CHCuN7 (P212121): theory against experiment

Volume
- calculated, r2SCAN+rVV10: 11.75 Å³/atom
- experiment: 12.15 Å³/atom (173 K, diffraction)
- experiment: 12.24 Å³/atom (293 K, diffraction)